Simulation summary

- rhombohedral Fe3Al13 (space group R3c): r2SCAN shear modulus G 73 GPa, Young's modulus E 185 GPa
- La6CuW2O13Cl5 (space group P-1), (1-10) surface: r2SCAN+rVV10 surface energy γ 0.8 J/m2
- Cs2NH2 (space group C2), (201) surface: r2SCAN+rVV10 work function Φ 1.9 eV
- rhombohedral LaGe3 (space group R-3m): r2SCAN incompressibility 70 GPa
- orthorhombic CsPt2Ge2 (space group Imma), face: (0 0 1): r2SCAN surface energy of the most stable (001) termination 0.20 J/m2
- tetragonal LaIrC2 (space group P4_1): HSE06 computed E_gap 0.0 eV
- monoclinic Ca2W3O8 (space group Cm): r2SCAN+U atomic volume 13 Å³/atom
- orthorhombic OsZnSi (space group Fdd2): DD-r2SCANH with spin-orbit coupling computed E_gap 1.1 eV
- orthorhombic CaLaRuSn (space group Pnma): r2SCAN heat of formation -0.5 eV per atom
- monoclinic Ba2Ge3SiO10 (space group P2_1): derived from a search for surface states (r2SCAN) (remark: may differ on a face or cut of like energy) bulk bandgap retention at the surface with a semilocal functional 100 %
- hexagonal Ni5AlGe3 (space group P6_3/mcm): r2SCAN heat of formation -0.2 eV per atom
- monoclinic AlO(OH) (space group Cm): r2SCAN atomic volume 8 Å³/atom; vs measured: AlO(OH) (Pnma): volume 7.37 Å³/atom (diffraction)
- 2H-NbS2 (space group P63/mmc): r2SCAN crystallographic density D_x 4.24 g cm⁻³, E_hull (compound itself excluded from the hull) -6 meV/atom, cohesive energy E_c 5.33 eV per atom; vs measured: density 4.41 g/cm³ (hexagonal); NbS2 (phase not stated): cohesive energy 5.68 eV per atom
- tetragonal LaCo2P4 (space group I4/mmm): PBEsol heat of formation -0.9 eV per atom
- NiCr2O7 (space group R-3): r2SCAN+U crystallographic density D_x 3.16 g cm⁻³, E_hull (compound itself excluded from the hull) 24 meV/atom
- cubic LiAlC (space group F-43m): r2SCAN+rVV10 incompressibility 138 GPa
- triclinic Y12Nb3MoO27N (space group P1), (0 1 1) surface: r2SCAN surface energy γ 0.9 J/m2
- monoclinic NaTi5O8 (space group C2/m): r2SCAN atomic volume 11 Å³/atom
- monoclinic MgNiP2S6 (space group P2_1): r2SCAN+rVV10 atomic volume 20 Å³/atom
- NiAs-type PtSn: r2SCAN crystallographic density D_x 12.84 g cm⁻³, cohesive energy E_c 5.08 eV per atom, density of states at the Fermi energy 0.343 per eV per atom; vs measured: density 13.18 g/cm³ (niggliite, nickeline group)
- Th2Zn17-type Y2Co17: r2SCAN crystallographic density D_x 8.21 g cm⁻³, E_hull (compound itself excluded from the hull) 0 meV/atom, cohesive energy E_c 4.71 eV per atom, density of states at the Fermi energy 0.92 per eV per atom; vs measured: Y2Co17 (Th2Ni17 type, P63/mmc): density 8.003 g/cm³ (X-ray density)
- monoclinic AgScInO3(OH) (space group P2_1/m), (0 0 1) surface: r2SCAN surface energy γ 0.5 J/m2
- orthorhombic LaBiIn2O6 (space group Pmn2_1): HSE06 computed E_gap 4.0 eV
- TlCl (space group I41/amd): HSE06 computed E_gap 3.0 eV; vs measured: TlCl (CsCl structure, Pm-3m): band gap 3.25 eV (4.2 K, indirect, X6+ to R6-)
- La3Zn3HfTaO12 (space group Ia-3): HSE06 computed E_gap 5.5 eV
- trigonal HgZn3Si12P3 (space group P-31m): r2SCAN+rVV10 atomic volume 22 Å³/atom
- trigonal Lu3C (space group P-3m1): r2SCAN+D4 (remark: the magnetic order is undecided) magnetic moment per atom 0.2 μ_B/atom
- tetragonal MnSi2 (space group I4/mmm): r2SCAN heat of formation -0.2 eV per atom
- tetragonal MoMn7As4 (space group P4mm), (0 0 1) surface: r2SCAN surface energy γ 0.8 J/m2
- tetragonal Fe2PdCu (space group P4mm): r2SCAN heat of formation 0.0 eV per atom
- NiIrAs2Se2 (space group P21), (001) surface, slab: large: r2SCAN ΔE_H* (r2SCAN) -0.32 eV, ΔE_S* (r2SCAN) 0.06 eV, r2SCAN adsorption energy of H relative to that of S -0.38 eV
- tetragonal Cu4Mg7GaAl4Se16 (space group P-4): r2SCAN crystallographic density D_x 4.03 g cm⁻³, E_hull (compound itself excluded from the hull) 57 meV/atom, cohesive energy E_c 3.67 eV per atom